Heusler InCu₂Ti (Fm-3m)
functional: SCAN
mean density of states in a window of roughly ±0.2 eV centred on EF: 0.436 states/eV per atom
average Fermi velocity: 4.911 10⁵ m/s

VRuSi (I4mm)
functional: HISS
mean density of states in a window of roughly ±0.2 eV centred on EF: 0.462 states/eV per atom
average Fermi velocity: 4.541 10⁵ m/s

vanadium tetraphosphide (C2/c), -2.4% biaxial strain in the (100) plane
functional: HISS
mean density of states in a window of roughly ±0.2 eV centred on EF: 0.259 states/eV per atom

AlSnMn (P4₂/mmc), on the lattice of MnGaAl
functional: DFT (r2SCAN)
mean density of states in a window of roughly ±0.2 eV centred on EF: 0.444 states/eV per atom
electron spin polarization in an energy window around EF: -9.16 %
maximum spin magnetic moment on a single atom: 2.135 μ_B

ZnAuRuZr (I-4m2)
functional: TM
mean density of states in a window of roughly ±0.2 eV centred on EF: 0.393 states/eV per atom
average Fermi velocity: 5.637 10⁵ m/s

Rh₂HfSc₂ (P-3m1)
functional: DFT (PBEsol)
mean density of states in a window of roughly ±0.2 eV centred on EF: 0.665 states/eV per atom
Hill shear modulus: 44.24 GPa
E_VRH: 118.5 GPa
elastic stiffness constant C11: 188.9 GPa
elastic stiffness constant C12: 94.65 GPa
elastic stiffness constant C13: 100.5 GPa

NiCo (R-3m)
functional: DFT (r2SCAN)
mean density of states in a window of roughly ±0.2 eV centred on EF: 1.019 states/eV per atom
average Fermi velocity: 3.793 10⁵ m/s
electron spin polarization in an energy window around EF: -73.60 %
maximum spin magnetic moment on a single atom: 1.928 μ_B
measured: NiCo (alloy, Fm-3m): ordered moment 1.8 μB (for Co, neutron diffuse scattering)

Ga₅N₃PAs (Imm2)
functional: rev-vdW-DF2
mean density of states in a window of roughly ±0.2 eV centred on EF: 0.072 states/eV per atom